DFT results

hexagonal GaInO<sub>3</sub> (space group No. 194), uniaxially strained by +1.6% along [0001]
functional: PET-OMat-S (machine-learned potential)
atomic volume: 12.1 Å³/atom
expt.: unstrained GaInO3 (P63/mmc): volume = 11.42 Å³/atom (diffraction)

tetragonal InSc<sub>2</sub>N<sub>3</sub> (space group No. 139), uniaxially strained by -1.2% along [001]
functional: PBEsol
average strain perpendicular to the loading direction: 0.316 %

cristobalite-like boron phosphate
functional: PBEsol
G<sub>Hill</sub>: 59.65 GPa
Young's modulus E in the Hill approximation: 132.5 GPa
c<sub>11</sub>: 144.4 GPa
c<sub>12</sub>: -37.96 GPa
c<sub>13</sub>: 43.67 GPa

RuIrGeV (space group P4mm)
functional: r2SCAN
ΔE<sub>f</sub>: -0.24 eV per atom

delafossite copper indium oxide (space group No. 166)
functional: PBE
c<sub>33</sub>: 302.6 GPa
c<sub>44</sub>: 18.23 GPa
Poisson's ratio (Hill): 0.364
polycrystalline longitudinal sound velocity: 5.237 km/s
shear sound speed (polycrystalline): 2.423 km/s
Θ<sub>D</sub> (elastic): 334.9 K

zinc-blende aluminum phosphide (space group No. 216)
functional: PBEsol
atomic volume: 20.5 Å³/atom

epsilon-ZrH2 (space group I4/mmm)
functional: LAK
electronic DOS in a window of about ±0.2 eV centered on the Fermi energy: 0.213 states/eV per atom

tetragonal Al<sub>2</sub>GaScN<sub>4</sub> (space group No. 99)
functional: PBEsol
ΔE<sub>f</sub>: -1.18 eV per atom

AlB2-type magnesium diboride
functional: r2SCAN
remark: without LO-TO splitting
highest Γ-point phonon frequency: 708 cm^-1

trigonal Zn<sub>2</sub>CaP<sub>2</sub> (space group No. 164), uniaxially strained by -2% along [0001]
functional: PBEsol
remark: without LO-TO splitting
highest Γ-point phonon frequency: 305 cm^-1

AlB2N2P (space group P3m1)
functional: BLYP
G<sub>Hill</sub>: 102.3 GPa
Young's modulus E in the Hill approximation: 257.8 GPa
c<sub>11</sub>: 297.1 GPa
c<sub>12</sub>: 150.8 GPa
c<sub>13</sub>: 60.48 GPa

B1 tantalum carbide
functional: PBEsol
incompressibility: 346 GPa
expt.: bulk modulus = 344 GPa (room-temperature experiment of Brown et al. 1966)

L12 ZrAl3 (space group Pm-3m)
functional: r2SCAN
orientationally averaged unscreened plasma frequency: 6.803 eV
product of resistivity and electron mean free path, averaged over directions: 9.737 10⁻¹⁶ Ω m²
Poisson's ratio (Hill): 0.227
polycrystalline longitudinal sound velocity: 7.082 km/s
shear sound speed (polycrystalline): 4.209 km/s
Θ<sub>D</sub> (elastic): 539.1 K
expt.: ZrAl3 (I4/mmm): Poisson's ratio = 0.19 (single crystal), Debye temperature = 575 K (from elastic constants, from measured room-temperature elastic constants)

hexagonal Cu<sub>2</sub>MoTi (space group No. 187)
functional: SevenNet-0 (machine-learned potential)
lowest zone-center optical phonon frequency (negative if imaginary): 69.67 cm^-1

tetragonal Al<sub>2</sub>BaSi<sub>2</sub> (space group No. 139)
functional: PBEsol
incompressibility: 50 GPa

rock-salt LaS (space group Fm-3m), +3% biaxial strain in the (001) plane
functional: PBEsol
ρλ figure of merit for basal-plane transport: 12.19 10⁻¹⁶ Ω m²
c-axis resistivity–mean free path product: 10.53 10⁻¹⁶ Ω m²
strain energy: 29.49 meV/atom
⟨σ<sub>∥</sub>⟩ (tension positive): 5.891 GPa